Simulation summary

Task: estimate the SevenNet-l3i5 (machine-learned potential) result for ordered In0.4Ga0.6Sb (space group C2).
Answer: compression modulus 31 GPa

Q: What does PET-MAD-S 1.6 (machine-learned potential) give for indium (space group P6/mmm)?
A: The compression modulus is 38 GPa.
In the lab, In (I4/mmm) shows a bulk modulus of 41.1 GPa (300 K).

Q: What does PET-MAD-S 1.6+D3(BJ) (machine-learned potential) give for MgCdZn2Se4 (space group Pm)?
A: The compression modulus is 55 GPa.

Task: estimate the GGA-PBEsol result for cubic strontium zirconate.
Answer: compression modulus 165 GPa
Experiment gives SrZrO3 (Pnma) a bulk modulus of 157 GPa (powder, quoted from McKnight et al. and Knight and Bull).